{"formula": "NiPS3", "sg": "C2/m, No. 12", "case": "free-standing 2D crystal, number of layers: 1", "xc": "PBE+D3(BJ)", "remark": "not the ground state", "work function [eV]": 5.2}
{"formula": "NbMoAl10", "sg": "R-3, No. 148", "xc": "DFT (r2SCAN)", "density of states within about 0.4 eV of the Fermi level [states/eV per atom]": 0.207}
{"formula": "ScInGa2Al4O12", "sg": "P1", "xc": "MACE-MPA-0 (machine-learned potential)", "bulk modulus [GPa]": 158}
{"formula": "SrCu2Sb2", "sg": "P4/nmm, No. 129", "case": "V_{Sr} (q = 0), supercell size: 30 atoms, reference: pure elements", "xc": "DFT (PBEsol)", "formation energy [eV]": 3.4}
{"formula": "vacancy-ordered double perovskite Rb2WCl6", "experiment": "a = 9.957 Å (293 K, diffraction)", "xc": "DFT (r2SCAN)", "lattice constant a [Å]": 9.953}
{"formula": "ordered Sn0.25Ge0.75", "sg": "Cm, No. 8", "case": "V_{Ge} (q = 0) (site 8 of 9), Sn-rich limit, 24-atom supercell", "xc": "DFT (PBEsol)", "formation energy [eV]": 2.0}
{"formula": "ordered Hf0.5Ti0.5W2", "sg": "F-43m, No. 216", "case": "W_{Hf} (q = 0), supercell size: 24 atoms, reference: pure elements", "xc": "DFT (PBE)", "formation energy [eV]": 1.6}
{"formula": "ordered W0.75Mo0.25O3", "sg": "Amm2, No. 38", "xc": "DFT (PBEsol)", "lattice constant a [Å]": 5.296, "lattice constant b [Å]": 10.59, "lattice constant c [Å]": 7.896}